Simulation summary

We ran Boltzmann equation in the hybrid HSE06 on GaCrSbO6 in P42nm and found that its wave-like tunneling fraction of κL at 300 K from the Boltzmann transport equation with HSE06 is 3.52 % and its mode-averaged phonon linewidth normalized by frequency at 300 K with the HSE06 hybrid functional is 1.4 %. When the (10-2) surface plane of ZnCrF5 in C2/c, no. 15 is calculated with r²SCAN+U, the surface formation energy is 0.62 J m-2. When orthorhombic CrVO4 is calculated with Boltzmann equation in r²SCAN+U, the proportion of κ_lat due to intermode phonon tunnelling at 300 K (Boltzmann transport, r²SCAN+U) is 0.83 % and the mean relative phonon linewidth at 300 K (BTE, r2SCAN+U) is 0.65 %. We ran PBEsol, with the gap widened to HSE06's on CuCdAlTe3 in Cm, no. 8 and found that its ion-clamped dielectric constant (Eg increased to the HSE06 value) is 8.1 and its static relative permittivity εr with the bandgap opened to match HSE06 is 10.5. When Tb2O2Se in P-3m1, no. 164 is calculated with r²SCAN, the mass density is 8.13 g/cm³ and the decomposition energy (negative if stable) is -102 meV/atom. We ran r²SCAN on YCu2 in Imma, no. 74 and found that its volume per atom is 17.6 Å³ per atom. Measurements on YCu2 (Imma) find a volume of 18.07 Å³/atom (diffraction). We ran r²SCAN on Y4BiSe2 in Cmcm, no. 63 and found that its bulk modulus is 71 GPa. We ran GGA-PBEsol on Mg30ZnSnO32 in P4/mmm, no. 123 (temperature: 300) and found that its κL in the highest-conductivity direction (BTE, PBEsol, 300 K) is 11.48 W m⁻¹ K⁻¹, its directionally averaged isotopically pure lattice thermal conductivity κ_lat at 300 K from the Boltzmann transport equation with the PBEsol functional is 11.09 W m⁻¹ K⁻¹, its 4ph share of the total scattering rate of heat-carrying phonons in a PBEsol phonon BTE calculation at 300 K is 4.5 %, its phonon mean free path at 50% cumulative lattice thermal conductivity at 300 K (BTE, PBEsol) is 91.4 nm, its κL along a at 300 K (PBEsol, phonon BTE) is 10.51 W m⁻¹ K⁻¹ and its κL along b at 300 K (BTE, PBEsol) is 10.51 W m⁻¹ K⁻¹. When the (001) surface plane of CsIrP in P4/nmm, no. 129 is calculated with r²SCAN, the surface formation energy is 0.12 J m-2. We ran HSE on AgCd2GaS4 in I-42m, no. 121 and found that its magnetization M is 0.00 μ_B/atom. We ran B3LYP on CrVO4-type InPO4 in Cmcm and found that its magnetization M is 0.00 μ_B/atom. We ran HSE on M'-type GdTaO4 and found that its theoretical direct gap Eg^dir is 6.08 eV. When SmAlGe in I4_1md, no. 109 is calculated with r²SCAN, the mass density is 6.41 g/cm³, the decomposition energy (negative if stable) is -44 meV/atom and the Fermi-level density of states is 0.05 per eV per atom. We ran r²SCAN on Ca5Ge3O11 in P-1, no. 2 and found that its κL along the highest-κ direction at 300 K (r2SCAN, BTE) is 2.34 W m⁻¹ K⁻¹. When Nb2S in P4/nmm is calculated with r²SCAN, the magnetization M is 0.00 μ_B/atom. We ran r²SCAN on MgZnTi2O6 in R3, no. 146 and found that its BTE-calculated LTC along the a axis at 300 K using r2SCAN is 6.55 W m⁻¹ K⁻¹, its component of the lattice thermal conductivity tensor along b at 300 K (DFT-r2SCAN, BTE) is 6.55 W m⁻¹ K⁻¹, its lattice thermal conductivity along [001] at 300 K obtained by solving the BTE with r2SCAN force constants is 5.87 W m⁻¹ K⁻¹, its cutoff MFP giving half of the total lattice thermal conductivity at 300 K by the BTE with the r2SCAN meta-GGA is 49.6 nm, its isotopically pure average lattice thermal conductivity at 300 K (r2SCAN, BTE) is 6.39 W m⁻¹ K⁻¹ and its r2SCAN BTE 4ph share of heat-carrying phonon scattering at T = 300 K is 10.7 %.